Calculated properties

With HSE06 hybrid DFT, we obtain for TaPt2Al2Ge in I4/mmm, tetragonal (remark: without LO-TO splitting) a highest phonon wavenumber at q = 0 (without LO–TO splitting) of 331 cm^-1.
Calculations on Co7Ni2Cu in P3m1 with EAM (force field) (remark: without LO-TO splitting) yield a highest phonon wavenumber at q = 0 (without LO–TO splitting) of 315 cm^-1.
With DFT (PBEsol), we obtain for In3GaAsSb3 in Pm a mean atomic volume of 31.4 A^3/atom.
With PBEsol0, we obtain for PbGe3Te4 in R3m, rhombohedral (pressurized to 2 GPa) a calculated energy band gap of 1.61 eV.
With r2SCAN meta-GGA, we obtain for K4NaLiB2P4 in Cm, monoclinic (pressurized to 2 GPa) a CBM effective mass of 0.93 mₑ.
With HISS, we obtain for GaB2NAs2 in P3m1, trigonal a calculated energy band gap of 1.39 eV.
With r2SCAN meta-GGA, we obtain for Al8PAs5Sb2 in R3m, rhombohedral a mean atomic volume of 24.1 A^3/atom.
Calculations on CsVN2 in Fd-3m, cubic (-0.5% strain applied along the [110] axis) with HSE06 hybrid DFT yield a calculated energy band gap of 1.26 eV.
With PBEsol+SOC, we obtain for Nd2CuO4 in I4/mmm a near-Fermi-level density of states (DOS, window half-width ≈ 0.2 eV) of 1.405 states/eV per atom, a largest atomic spin magnetic moment of 2.669 Bohr magnetons and a magnitude of the largest atomic orbital magnetic moment of 2.167 Bohr magnetons. Measurements on it find an ordered moment of 1.3 μB (for Nd, 0.4 K, neutron diffraction).
With HSE06 hybrid DFT, we obtain for Ag2ZnSiSSe3 in Cc, monoclinic a calculated energy band gap of 1.41 eV.
With DFT (PBEsol), we obtain for MgCdPbHgSe4 in I-4, tetragonal (pressurized to 3 GPa) a mean atomic volume of 28.5 A^3/atom.
Calculations on SrVB4 in P6/mmm, hexagonal with r2SCAN meta-GGA yield a formation energy of -0.35 eV/atom.
With r2SCAN meta-GGA, we obtain for Y2CoPdC in P4/mmm, tetragonal ((001) in-plane biaxial strain of -1%) a lattice strain Δd/d0 of the (001) planes of 0.252 %.
With HSE06 hybrid DFT, we obtain for AlIn in Amm2, orthorhombic (remark: doubtful: it includes the strain energy of another functional's geometry) an E − E(Pmma ordering) of 14.71 meV per atom.
Calculations on PbTaNO2 in P4mm, tetragonal with TASK (remark: doubtful) yield a CBM effective mass of 0.58 mₑ.
With rVV10, we obtain for C26H18N4Ni in Cmc21, orthorhombic (pressurized to 6 GPa) (remark: doubtful: the cell isn't fully relaxed) a mean atomic volume of 7.6 A^3/atom. Measurements on C26H18N4Ni (Cmc21) at ambient pressure find a volume of 9.38 Å³/atom (150 K, diffraction).